{"compound": "Co4HfZrSi4", "space_group": "C2/m", "system": "+5.4% shear strain between [001] and [010]", "method": "PBEsol", "density of states within about 0.2 eV of the Fermi level [states/eV per atom]": 0.572}
{"compound": "NaVMo2O8", "space_group": "C2/c", "method": "PBE+U", "volume [Å³ per atom]": 11.9}
{"compound": "A15 Mo3Ge", "space_group": "Pm-3n", "method": "SCAN", "density of states within about 0.2 eV of the Fermi level [states/eV per atom]": 0.483}
{"compound": "TaHf2Si3C6", "space_group": "P3m1", "method": "PBE", "remark": "doubtful: the average over energy may be far from the value at the Fermi level itself, and can even change the other way", "density of states within about 0.4 eV of the Fermi level [states/eV per atom]": 0.176}
{"compound": "NiSi", "space_group": "P4/mmm", "method": "PBEsol", "density of states within about 0.2 eV of the Fermi level [states/eV per atom]": 0.384}
{"compound": "BiInS3", "space_group": "P21/m", "method": "PBE", "calculated band gap [eV]": 1.30, "expt.": "BiInS3 (Pnma): band gap = 1.3 eV (film, 500 nm, optical absorption)"}
{"compound": "LiCuHBr", "space_group": "P3m1", "method": "PBEsol", "remark": "doubtful", "hole mass (harmonic mean over directions) [m_e]": 0.716}
{"compound": "ScNbO4 (scandium niobate)", "space_group": "Pmc21", "method": "MACE-MPA-0 (machine-learned potential)", "formation energy [eV per atom]": -3.11}
{"compound": "WGeSi2O8", "space_group": "C2/m", "method": "PET-MAD-S 1.6 (machine-learned potential)", "shear modulus (Hill average) [GPa]": 146.7, "Young's modulus (Hill average) [GPa]": 369.8}
{"compound": "M'-type yttrium tantalate", "method": "HSE06@PBE", "calculated smallest direct gap [eV]": 6.372, "expt.": "YTaO4 (C2/c): band gap = 5.0 eV (transmittance)"}
{"compound": "SnSeTe", "space_group": "P-3m1", "system": "on the lattice of WSeTe", "method": "LDA", "density of states within about 0.2 eV of the Fermi level [states/eV per atom]": 0.579}
{"compound": "Mg4STe3", "space_group": "P-4m2", "system": "+1.5% biaxial strain in the (001) plane, other dimensions held", "method": "HSE06@PBE", "calculated smallest direct gap [eV]": 2.792}
{"compound": "FeNiB2", "space_group": "Amm2", "system": "-1% biaxial strain in the (001) plane", "method": "PW91", "calculated band gap [eV]": 0.00}
{"compound": "ordered ZnS0.75Te0.25", "space_group": "Cm", "system": "-1% biaxial strain in the (001) plane", "method": "r2SCAN", "longest distance from Zn to its first shell of neighbours [Å]": 2.571, "strain normal to the (001) plane [%]": 0.886}
{"compound": "W2Mo2Se7Te", "space_group": "P3m1", "method": "r2SCAN+rVV10", "mean electron effective mass [electron masses]": 0.79}
{"compound": "LiInO2", "space_group": "P41212", "method": "SevenNet-0+D3(BJ) (machine-learned potential)", "formation energy [eV per atom]": -1.76}
{"compound": "Fe2Co2Pd3Ni", "space_group": "P2/m", "system": "+1.6% biaxial strain in the (001) plane, other dimensions held", "method": "PW91", "net magnetic moment [μB per atom]": 1.45}
{"compound": "Li5GaN2Te", "space_group": "P4/mmm", "method": "LDA", "remark": "doubtful", "mean electron effective mass [electron masses]": 0.20}
{"compound": "Na2HgI4", "space_group": "I-4", "system": "-1% biaxial strain in the (001) plane", "method": "r2SCAN+D3(BJ)", "calculated smallest direct gap [eV]": 2.711}
{"compound": "CaGa2P2", "space_group": "P63/mmc", "system": "+1.6% biaxial strain in the (0001) plane", "method": "CHGNet 0.3.0 (machine-learned potential)", "volume [Å³ per atom]": 21.4}
{"compound": "YCrCo4", "space_group": "Immm", "method": "PBE", "net magnetic moment [μB per atom]": 1.05}
{"compound": "GeSb2Te4 (GST124)", "system": "freestanding sheet", "method": "HSE06@PBE", "remark": "doubtful", "electron affinity [eV]": 4.03}
{"compound": "CdGe2Br6", "space_group": "P-3m1", "method": "optB88-vdW", "hole mass (harmonic mean over directions) [m_e]": 1.651}
{"compound": "Pd2Ni5", "space_group": "C2/m", "system": "spins ferromagnetic", "method": "LDA", "density of states within about 0.2 eV of the Fermi level [states/eV per atom]": 1.675, "spin polarisation near the Fermi level [%]": -77.60, "largest spin moment on one atom [μB]": 0.714}